formula  space group  method  remark  result  expt.
CaEr2Hg6  P6/mmm  r²SCAN  -  density ρ 12.35 g/cm³; decomposition energy ΔE_d (compound minus competing phases) 19 meV atom⁻¹; total density of states (TDOS) at E_F 0.42 per eV per atom  -
tetragonal ThSmB₄C₄  P4/m  PBEsol, quasi-harmonic to first order  -  orientationally averaged linear TEC α at T = 300 K (GGA-PBEsol) 5.1 ppm/°C; average linear thermal expansion coefficient from 300 to 1000 K calculated with PBEsol 6.5 ppm/°C; mode-averaged Grüneisen parameter at 300 K calculated with the PBEsol functional 1.19  -
tetragonal InPt₂La₂  P4/mbm  r2SCAN, from the Fermi surface  -  average plasma frequency 3.76 eV  -
Li3Cu3N2  R32  r²SCAN  -  atomic volume 13.5 Å3/atom  -
Tl  Im-3m  r2SCAN+rVV10  -  ΔE_f 0.01 eV atom⁻¹  -
Pb3SnSe3Br2  P3m1  r2SCAN+rVV10  -  electron DOS mass 0.31 m_0; lightest principal electron mass 0.21 m_0; m*_e along the heaviest axis 1.05 m_0; energy of the next band above the CBM at the same k-point, relative to the CBM 0.85 eV; valence-band DOS effective mass 0.34 m_0; m_h* along the lightest direction 0.25 m_0  -
cubic ordered K₀.₇₅Na₀.₂₅F  Pm3̄m  r2SCAN, of the electrons alone, at long wavelengths  -  n 1.383; Δn 0.000  -
rhombohedral Sn₂MgCaO₆  R3  r²SCAN  -  high-frequency dielectric constant ε_∞ (r2SCAN) 3.62  -
orthorhombic SnV₃  Cmcm  r²SCAN  -  current spin polarisation (positive for majority spin) -3 %; minimum plasma energy ħω_p over all directions 2.47 eV; largest principal plasma frequency 3.15 eV; ρ × λ 16.5 10⁻¹⁶ Ω m²; (ρλ)_min (best transport axis) 13.8 10⁻¹⁶ Ω m²; resistivity scaling figure of merit ρ_0 × λ (worst axis) 22.9 10⁻¹⁶ Ω m²  -
CrB-type scandium monosilicide  -  r²SCAN  -  solar absorptivity of a planar surface 50 %; −ε′/ε″ (633 nm) 0.00; reflectivity R(λ = 633 nm) 41 %; T_vis (daylight, 10 nm thick film) 31 %; difference in reflectivity between polarization directions at a wavelength of 633 nm 7 points; mean imaginary relative permittivity ε″ due to interband transitions in the 800–2500 nm range 19.2  -
NiGe  P4/nmm  r²SCAN  -  atomic volume 13.0 Å3/atom  NiGe (Pnma): volume 13.40 Å³/atom (diffraction)
ZnGaSnP3  Cm  HSE06  -  theoretical E_gap 1.75 eV  -
CsSbO2  C2/c  DD-r2SCANH with spin-orbit coupling  -  theoretical E_gap 4.62 eV  -
monoclinic MoV₄O₁₃  Pm  r²SCAN  without LO-TO splitting  maximum zone-center phonon frequency (no LO-TO splitting) 1040 cm⁻¹  -
BeP2O6  P43212  r2SCAN+rVV10  -  net spin moment 0.00 Bohr magnetons per atom  -
NaGa2  Imma  isotropic Eliashberg theory in PBEsol  -  isotropic Eliashberg T_c 4.2 K  -